Simulation summary

crystal & space group & system & theory & remark & result & experiment \\
\hline
CsNaMgPb & No. 40 & -1.5% uniaxial strain along [001] & DFT-r2SCAN & - & lattice constant a 6.727 Å; lattice constant b 9.095 Å; lattice constant c 10.82 Å; density 3.887 g/cm³; mean distance to the nearest neighbour 3.219 Å; shortest distance from Pb to its first shell of neighbours 2.829 Å & - \\
CsY$_2$TlTe$_4$ & No. 187 & - & DFT-HSE06 & - & lattice constant a 4.478 Å; lattice constant c 17.11 Å; density 5.733 g/cm³; mean distance to the nearest neighbour 3.236 Å; shortest distance from Tl to its first shell of neighbours 3.504 Å; longest distance from Tl to its first shell of neighbours 3.504 Å & - \\
RbGaP & No. 12 & - & DFT-PBEsol & - & volume 24.8 Å³ per atom & - \\
hexagonal close-packed lutecium & - & - & DFT-HSE06 & - & lowest optical phonon at the zone centre (negative if imaginary) 64.77 cm⁻¹ & - \\
Ba6SnO8 & Fm-3m & +3% biaxial strain in the (001) plane & DFT-HSE06 & - & calculated band gap 2.74 eV & - \\
Ag$_3$VS$_3$Te & No. 160 & - & SevenNet-l3i5 (machine-learned potential) & - & elastic constant C44 4.93 GPa; Poisson's ratio (Hill average) 0.381; longitudinal speed of sound in a polycrystal 2.688 km/s; transverse speed of sound in a polycrystal 1.179 km/s; elastic Debye temperature 129.6 K & - \\
wurtzite mercuric sulfide & - & - & r²SCAN+D3(BJ) & - & elastic Debye temperature 155.2 K & HgS (phase not stated): Debye temperature 152 K (calorimetric, extrapolated to 0 K) \\
scandium monosilicide & No. 62 & - & DFT-HSE06 & - & density of states within about 0.2 eV of the Fermi level 0.384 states/eV per atom; shear modulus (Hill average) 84.48 GPa; Young's modulus (Hill average) 201.7 GPa; Poisson's ratio (Hill average) 0.193; longitudinal speed of sound in a polycrystal 8.111 km/s; transverse speed of sound in a polycrystal 5.000 km/s & - \\
Ag3NpO4 & Fmmm & - & sX-LDA & - & magnetic moment 0.25 μB per atom & - \\
zinc diphosphide & No. 33 & at 5 GPa & DFT-r2SCAN & - & hole mass (harmonic mean over directions) 0.392 m_e & ZnP2 (P21/c) at ambient pressure: hole mass 4.27 m_e (along a, exciton reflectivity and transmission spectra) \\
ordered Sr$_{0.75}$Ca$_{0.25}$Se & No. 221 & +1.12% shear strain between [110] and [001] & DFT (LDA) & - & energy relative to the unstrained cell 0.259 meV/atom; shear stress 0.266 GPa & - \\
Pb$_3$HgS$_4$ & No. 215 & - & optB88-vdW & - & volume 33.6 Å³ per atom & - \\
B$_5$P$_2$AsSb$_2$ & No. 1 & P1 order with 44% unlike pairs & DFT-r2SCAN & - & volume 14.4 Å³ per atom & - \\
Al3Se3S & R-3m & - & DFT-r2SCAN & - & formation energy -0.87 eV per atom & - \\
Zr2CoPdSi2 & C2/m & - & DFT-r2SCAN & - & volume 15.6 Å³ per atom & - \\
ordered W$_{0.25}$Mo$_{0.75}$Se$_2$ & No. 187 & -1% biaxial strain in the (0001) plane & DFT (LDA) & - & electron effective mass 0.51 electron masses & - \\
HfSnO4 & Pmn21 & +3% uniaxial strain along [001], other dimensions held & DFT-r2SCAN & - & mean distance to the nearest neighbour 2.086 Å; shortest distance from O to its first shell of neighbours 2.084 Å; longest distance from O to its first shell of neighbours 2.116 Å & - \\
Ga$_3$InAlN$_5$ & No. 160 & - & DFT (LDA) & doubtful & hole mass (harmonic mean over directions) 0.688 m_e & - \\
ordered Cd$_{0.5}$Hg$_{0.5}$Se & No. 123 & at 1 GPa & DFT-r2SCAN & - & volume 23.1 Å³ per atom & - \\
In5GaAs2Sb4 & Cm & - & DFT-r2SCAN & - & lattice constant a 19.46 Å; lattice constant b 4.491 Å; lattice constant c 8.985 Å; density 5.566 g/cm³; mean distance to the nearest neighbour 2.675 Å; β of the conventional cell 103.3 ° & - \\
SrCaCu$_4$O$_6$ & No. 25 & - & DFT-PBEsol & - & density of states within about 0.4 eV of the Fermi level 0.293 states/eV per atom & - \\
As$_2$SSe$_2$ & No. 12 & at 2 GPa & PET-OMAD-S+D3(BJ) (machine-learned potential) & - & volume 19.9 Å³ per atom & - \\
Ba$_2$SrScO$_6$ & No. 225 & - & SevenNet-l3i5 (machine-learned potential) & - & volume 17.6 Å³ per atom & - \\
InAlSe$_3$ & No. 36 & - & HSE06+D3 & - & calculated smallest direct gap 2.161 eV & - \\
Zn$_2$SnSiO$_6$ & No. 146 & - & HSE06@PBE & - & calculated band gap 4.03 eV & - \\
LaZnSi & No. 187 & - & PBEsol+SOC & - & density of states within about 0.2 eV of the Fermi level 0.866 states/eV per atom & - \\
Nb$_3$AlN$_2$ & No. 194 & - & DFT-HSE06 & - & calculated band gap 0.00 eV & - \\
PtNi3Al4 & Im-3m & - & DFT (LDA) & - & formation energy -0.73 eV per atom & - \\
zirconium mononitride & No. 189 & on the lattice of ZrO & DFT-HSE06 & - & calculated band gap 0.00 eV & unstrained ZrN (Fm-3m): band gap 0 eV (a metal, no gap) \\
TiAs$_2$O$_6$F$_2$ & No. 164 & - & rev-vdW-DF2 & doubtful & electron effective mass 0.82 electron masses & - \\
Cd$_2$Pb$_2$SnSe$_5$ & No. 139 & at 4 GPa & DFT (LDA) & - & calculated band gap 0.00 eV & - \\
La$_4$PdAg$_3$ & No. 25 & - & r²SCAN+SOC & - & density of states within about 0.2 eV of the Fermi level 0.891 states/eV per atom & - \\